Simulation summary

stannite Ag2CdGeSe4 (space group I-42m) by G0W0@HSE06 with spin-orbit coupling → inversion energy by G0W0 (negative if inverted) 1.18 eV, margin of the class by G0W0 1.18 eV
Mn3Fe2Si3 (space group P63/mcm) by r2SCAN meta-GGA → shear modulus 91 GPa, Young's modulus 229 GPa
Ni4MoAs2 (space group P42/mnm, No. 136), (210) surface plane, without spin polarization by r2SCAN meta-GGA → surface energy 1.32 J/m2
MnC4H2N8·6H2O (space group P-1) by derived from the RPA on the spins' coupling (on r2SCAN+U's orbitals) (remark: too small to rank the orders) → lead of the best antiparallel order over parallel spins by the RPA 0.2 meV per magnetic atom
zeta-Mn2N (space group Pbcn) by r2SCAN+DMFT at 600 K, paramagnetic → largest instantaneous local moment along one axis by DMFT 3.51 μB, paramagnet's gap by DMFT 0.0 eV
CeB2C (space group R-3m) by r2SCAN meta-GGA → volume 11.9 Å³/atom [experiment: volume 11.85 Å³/atom (diffraction)]
InNaSe2 (space group R-3m, No. 166), (10-11) surface plane by r2SCAN+rVV10 → surface energy 0.53 J/m2
HgTeO3 (space group P-1, No. 2) by a photovoltaic cell's simulation (drift-diffusion, with HSE06's gap and AMSET on r2SCAN's bands) → cell efficiency in sunlight 0.134 %, fill factor in sunlight 84 %, short-circuit current per watt in sunlight 1 mA/W, open-circuit voltage in sunlight 2.48 V
Sn9TiO20 (space group C2/m, No. 12) by r2SCAN meta-GGA → calculated band gap 2.21 eV
L12 TiPt3 (space group Pm-3m) by the RPA on formation and cohesion (on r2SCAN's orbitals) → cohesive energy by the RPA 6.22 eV per atom
Ir2Fe3 (space group I4/mmm, No. 139), (105) surface plane by r2SCAN meta-GGA → surface energy 2.37 J/m2
C7H4OClF (space group P21/c, No. 14), (100) surface plane by r2SCAN+rVV10 → surface energy 0.14 J/m2
Fe21O23 (space group P1) by r2SCAN+U → largest atomic moment 3.94 μB, magnetisation 0.00 T, lead of parallel spins over the best other order -45 meV per magnetic atom
NbHf5C6 (space group C2/m, No. 12) by r2SCAN+DMFT at 600 K with a fixed double counting, paramagnetic → paramagnet's gap by DMFT 0.0 eV, mass enhancement by DMFT 1.01, electronic heat capacity coefficient γ by DMFT, per formula unit 5.0 mJ/(mol K²), instantaneous local moment by DMFT 1.628 μB, lasting local moment by DMFT 0.00 μB
ReCoBe (space group Imma), (112) surface by r2SCAN meta-GGA → surface energy 3.23 J/m2
YAB (YAl3(BO3)4) (space group R32) by r2SCAN meta-GGA → bulk modulus 205 GPa
Fe4MnTi (space group P3m1, No. 156) by r2SCAN meta-GGA → magnetic moment 1.98 μB/atom
FeCo2B (space group Pnma) by r2SCAN meta-GGA → mass that the first step takes up as S 34.7 %
Sr2OCN2 (space group C2/c, No. 15) by r2SCAN meta-GGA → bulk modulus 60 GPa
As4S5 (space group P21/m, No. 11) by HSE06 hybrid DFT → calculated least direct gap 2.78 eV
cubic SrVO3 (space group Pm-3m) by r2SCAN meta-GGA → formation energy -3.04 eV/atom
Lu2MnSn2 (space group P4/mbm) by r2SCAN meta-GGA → volume 23.8 Å³/atom
Al2NiHf6 (space group Ama2, No. 40), (100) surface plane, without spin polarization by r2SCAN meta-GGA → surface energy 2.16 J/m2
MgCN2 (space group R-3m, No. 166) by an optimally tuned hybrid → calculated band gap 6.52 eV
MgMnGe (space group P4/nmm) by r2SCAN meta-GGA → shear modulus 45 GPa, Young's modulus 111 GPa
CaMg2P2 (space group P-3m1) by r2SCAN meta-GGA → shear modulus 46 GPa, Young's modulus 110 GPa
Hf2LiH6 (space group I4/mmm, No. 139) by r2SCAN meta-GGA → shear modulus 46 GPa, Young's modulus 118 GPa
chalcopyrite CdGeAs2 by HSE06 hybrid DFT → formation energy -0.14 eV/atom [experiment: formation enthalpy -64.8 kJ/mol, or -0.168 eV/atom]
ScKSiO4 (space group P31c, No. 159) by DD-RSH-CAM → calculated excess of the least direct gap over the band gap by DD-RSH-CAM 0.00 eV
δ-HfN by r2SCAN meta-GGA → tensile strain at the peak stress 12 %, ideal tensile strength along a cube axis 30.3 GPa
Mn4Tb3CaO12 (space group Pm, No. 6) by r2SCAN meta-GGA (remark: 4f moments left out) → lead of parallel spins over the best other order 48 meV per magnetic atom
Sc2O3 (space group R-3c, No. 167) by the RPA on formation and cohesion (on r2SCAN's orbitals) → formation energy by the RPA -3.84 eV per atom, cohesive energy by the RPA 6.88 eV per atom [experiment: Sc2O3 (Ia-3): cohesive energy 7.07 eV per atom (heats of formation); Sc2O3 (cubic, Ia-3): formation enthalpy -1908 kJ/mol (298 K)]